formula & space group & case & measured & method & remark & result \\
\hline
orthorhombic CdHgSTe & #25 & gold substitutional on cadmium (Au(Cd)), under +2% of biaxial strain in the (001) plane ({001} on the underlying tetragonal axes), 12.5% Au & - & RPBE & - & calculated gap between filled and empty levels 0.000 eV \\
orthorhombic Cd₂SiO₄ & #55 & - & - & PBE+D3 & - & volume 11 Å³/atom \\
Bi₅SbTe₉ & - & neutral vacant tellurium site (Va(Te)) (site 5 of 9) in a sheet, 30-atom cell, from the pure elements & - & LAK & doubtful: it includes the strain energy of another functional's geometry & formation energy 1.2 eV \\
ScTe2Sb3Se & R3m & (11-20) surface, 6.2 Å film & - & DFT-PBE & - & surface energy 0.1 J/m2 \\
tetragonal RuCoAl₂ & #123 & - & - & MACE-MPA-0 (machine-learned potential) & - & elastic constant C44 117.2 GPa; Poisson's ratio (Hill average) 0.240; longitudinal speed of sound in a polycrystal 6.954 km/s; transverse speed of sound in a polycrystal 4.067 km/s; elastic Debye temperature 576.0 K \\
rhombohedral B₁₂AsP & #160 & carbon substitutional on boron (C(B)) (site 1 of 4), 1 in 48 & - & DFT-r2SCAN & - & calculated widest gap near the Fermi level 2.498 eV; calculated gap between filled and empty levels 0.000 eV \\
TiO₂-B & - & - & TiO2 (P42/mnm): volume = 10.41 Å³/atom (diffraction) & Buckingham (force field) & - & volume 12 Å³/atom \\
monoclinic In₄Ga₂TeSe₅ & #8 & two-dimensional crystal, 1 layer & - & PBE+D3(BJ) & - & electron affinity 4.3 eV \\
FeB-type ZrSi(100) surface & - & 13.9 Å film & - & DFT-PBEsol & - & work function 2.7 eV \\
monoclinic Sn₂GeSiC₂N₈ & #6 & - & - & DFT-PBE & doubtful & mean electron effective mass 0.43 m_e \\
D022 TaAl₃(100) surface & - & 3.8 Å film & - & DFT-PBEsol & - & surface energy 2.2 J/m2 \\
rhombohedral HgZnSeTe(112̄0) surface & #160 & 6.5 Å film & - & DFT-r2SCAN & doubtful: it includes the strain energy of another functional's geometry & surface energy 0.3 J/m2 \\
ScSbSeTe₂ & - & neutral vacant tellurium site (Va(Te)) (next to 3 Sc) in a sheet, 35-atom cell & - & DFT-PBEsol & doubtful & work function 4.7 eV \\
ZnS & - & slab cut parallel to the (101̄0) plane, about 10 Å thick & - & PBEsol+U & - & ionization energy 6.3 eV \\
monoclinic GaAlO₃(010) surface & #9 & 11.2 Å film & - & HSE06@PBE & - & ionization energy 8.5 eV \\
cubic Pb & #225 & - & volume = 30.32 Å³/atom (diffraction) & DFT-PBE & - & volume 32 Å³/atom \\
monoclinic WMo₃SeTe₇ & #6 & two-dimensional crystal, 2 layers & - & vdW-DF-cx & - & density of states within about 0.2 eV of the Fermi level 0.297 states/eV per atom \\
monoclinic Cu₂GaAlO₄ & #12 & neutral vacant copper site (Va(Cu)), under +2.4% of biaxial strain in the (10-10) plane, 32-atom cell & - & DFT-PBEsol & - & largest spin moment on one atom 0.153 μB \\
InGaO3 & R3c & - & - & MACE-MPA-0+D3(BJ) (machine-learned potential) & - & elastic constant C44 68.57 GPa; Poisson's ratio (Hill average) 0.309; longitudinal speed of sound in a polycrystal 6.270 km/s; transverse speed of sound in a polycrystal 3.296 km/s; elastic Debye temperature 490.2 K \\
monoclinic MgSn₂O₃(010) surface & #11 & 4.0 Å film & - & MACE-MPA-0 (machine-learned potential) & - & surface energy 0.3 J/m2 \\
hexagonal Co₃Ge₂(112̄0) surface & #187 & 5.8 Å film & - & DFT-PBEsol & - & density of states within about 0.2 eV of the Fermi level 1.110 states/eV per atom; spin polarisation near the Fermi level -49.19 %; largest spin moment on one atom 1.074 μB \\
tetragonal Co₂PtPdSi₂ & #115 & indium substitutional on palladium (In(Pd)), 1 in 4 & - & SCAN & - & density of states within about 0.4 eV of the Fermi level 0.348 states/eV per atom \\
MgSiO3 & C2/m & - & - & DFT-PBEsol & - & lowest optical phonon at the zone centre (negative if imaginary) 150.6 cm⁻¹ \\
rhombohedral B₂NP(112̄0) surface & #160 & 8.7 Å film & - & HSE06@PBE & - & calculated smallest direct gap 1.864 eV \\
orthorhombic Nb₃WSi₈ & #71 & neutral vacant silicon site (Va(Si)) (site 1 of 3), 36-atom cell & - & DFT-r2SCAN & - & density of states within about 0.4 eV of the Fermi level 0.327 states/eV per atom \\
InAlPAs & P3m1 & - & - & PET-MAD-S 1.6 (machine-learned potential) & - & volume 24 Å³/atom \\
RuTi & - & (110) film, about 9 Å thick, with Ta for the outermost Ti & - & DFT-PBEsol & - & density of states within about 0.2 eV of the Fermi level 0.592 states/eV per atom \\
orthorhombic GeSiO₄(010) surface & #65 & 9.2 Å film & - & DFT-PBE & - & electron affinity 6.0 eV \\
α-cristobalite SiO₂ & - & - & a = 4.969, c = 6.926 Å (powder, 303 K, diffraction) & DFT-r2SCAN & - & lattice constant a 4.991 Å; lattice constant c 6.932 Å \\
MgGeN2 & P3m1 & Ga substituting for Ge, under -0.5% of biaxial strain in the (0001) plane (on the ordered crystal's own axes), 1 in 9 & - & LAK & doubtful & net spin moment of the cell 1 μB; largest spin moment on one atom 0.287 μB \\
zinc-blende CdSe & F-43m & In substituting for Cd, 1 in 16 & - & DFT-PBEsol & - & lattice constant a 6.095 Å; mean distance from the doped site to its 4 nearest neighbours 2.695 Å; change in volume per atom 1.094 % \\
orthorhombic ZnSiN₂(010) surface & #33 & 12.5 Å film & - & DFT-PBEsol & - & surface energy 2.2 J/m2 \\